Simulation summary

tetragonal zircon BiVO4, +2.4% (001) biaxial strain / PBE / cell volume per atom 15 Å³/atom [measured: unstrained BiVO4 (I41/amd): volume = 14.63 Å³/atom (diffraction)]
gamma-Ni2SiO4, spin-unpolarized / WC / cell volume per atom 9 Å³/atom [measured: Ni2SiO4 (Fd-3m): volume = 9.30 Å³/atom (293 K, diffraction)]
AlBN2 (Pmm2, orthorhombic) / PET-OMat-S+D3(BJ) (machine-learned potential) / cell volume per atom 12 Å³/atom
TaPtS4 (P2/m) / PBE+D3(BJ) / cell volume per atom 19 Å³/atom
Th2P2SeS (P21/m, monoclinic), 1 GPa / r²SCAN / cell volume per atom 22 Å³/atom
Li5PS4Cl2 (Amm2, orthorhombic), -1% (001) biaxial strain / r²SCAN / cell volume per atom 18 Å³/atom
1T-TiSe2 (P-3m1) / LDA / cell volume per atom 20 Å³/atom [measured: volume = 21.60 Å³/atom (diffraction)]
La2AgInSb4 (P-4m2, tetragonal) / LDA / cell volume per atom 26 Å³/atom
CoSi (P63/mmc, hexagonal), NiAs-type input structure / PBEsol / cell volume per atom 12 Å³/atom
Cd2SSe (R-3m, rhombohedral) / PBEsol / cell volume per atom 21 Å³/atom
gamma-Ni, -0.5% (111) biaxial strain / MEAM (force field) / cell volume per atom 11 Å³/atom [measured: unstrained Ni (Fm-3m): volume = 10.94 Å³/atom (293 K, diffraction)]
InScSe2 (I4/mcm, tetragonal) / PET-OMAD-S (machine-learned potential) / cell volume per atom 26 Å³/atom
ZnTe (F-43m) / r²SCAN / cell volume per atom 29 Å³/atom [measured: volume = 28.22 Å³/atom (diffraction)]
SrPbZr2O6 (Pmm2, orthorhombic), +1.6% (010) biaxial strain / PBE / cell volume per atom 15 Å³/atom
As2Te2ClI (P3m1, trigonal) / PBE+D3(BJ) / cell volume per atom 29 Å³/atom
SnHgS2 (R-3m, rhombohedral) / LDA / cell volume per atom 21 Å³/atom